Computed values

CdCs₂I₆Sr(101̄) (space group P2₁/c) by r2SCAN+rVV10 => surface energy 0.21 J/m^2
Pd3Sn2S2 (space group R-3m), (01-15) surface by r2SCAN+rVV10 => surface energy 0.79 J/m^2
Ba₇Gd₆NiTe₁₂ (space group R3̄) by r2SCAN => largest atom-resolved magnetic moment 7.07 μB, magnetization 0.00 T
CoGaSe₃ (space group P1) by r2SCAN+rVV10 => formation enthalpy -0.48 eV per atom
AuGaSe₂(101) (space group C2) by r2SCAN => surface energy 0.24 J/m^2
BaNaO₆TaTc (space group F4̄3m) by HSE06 => formation enthalpy -2.48 eV per atom
GaLiN₂Zn (space group P6₃mc) by r2SCAN => calculated band-gap energy 0.57 eV
N₂Ta₃ (space group P321) by r2SCAN => formation enthalpy -1.10 eV per atom
As₂Be₃ (space group Ia3̄) by diffusion Monte Carlo on cohesion (with LDA's fixed nodes) => DMC cohesive energy 3.28 eV per atom
Cl₇FrW (space group P2₁2₁2₁) by r2SCAN => total magnetic moment per atom 0.00 μB per atom
Mn3SnC (space group Pm-3m) by r2SCAN => largest atom-resolved magnetic moment 3.04 μB, magnetization 0.00 T, magnitude of the spin polarization at the Fermi level 0.00 %, energy advantage of parallel spin alignment over the best alternative arrangement -86 meV per magnetic atom [experimental value: ordered moment = 2.4 μB (cubic antiperovskite, powder, for Mn, neutron diffraction), saturation moment per atom = 0.42 μB (perovskite, ferromagnetic, per Mn atom)]
CoTi₃W₆(001) (space group P4/mmm) by r2SCAN => surface energy 2.58 J/m^2